DFT results

Q: What does PBE0 give for γ-copper(I) chloride?
A: The atomic volume is 20 Å³/atom.
As measured, CuCl (F-43m) has a volume of 19.90 Å³/atom (diffraction).

Task: estimate the HSE06 hybrid DFT result for monoclinic sodium hexatitanate (Na₂Ti₆O₁₃) [C2/m].
Answer: atomic volume 12 Å³/atom
Experimentally, it has a volume of 12.20 Å³/atom (diffraction).

Q: What does DFT (PBEsol) give for Mg3(BO3)2 [Pnnm]?
A: The atomic volume is 9 Å³/atom.
In the lab, it shows a volume of 9.29 Å³/atom (diffraction).

Q: What does r²SCAN+D4 give for CsCl-type GaRu?
A: The atomic volume is 13 Å³/atom.
Experiment gives it a volume of 13.64 Å³/atom (diffraction).

Task: estimate the AM05 result for Cs2HgSn3S8 [P212121] (remark: it relaxed far from the starting structure).
Answer: atomic volume 34 Å³/atom
In experiments on it, the volume is 30.25 Å³/atom (293 K, diffraction).

Q: What does revPBE+D3 give for orthorhombic InSmBa₂Te₅ [Cmc2₁]?
A: The atomic volume is 35 Å³/atom.
When it is measured, the volume is 35.76 Å³/atom (153 K, diffraction).

Q: What does r²SCAN+D3 give for monoclinic PbAg₇P₃S₁₂ [P2₁/c]?
A: The atomic volume is 21 Å³/atom.
In the lab, it shows a volume of 21.37 Å³/atom (293 K, diffraction).

Q: What does PBE0 give for Sr2ZnSn2OS6 [P-421m]?
A: The atomic volume is 25 Å³/atom.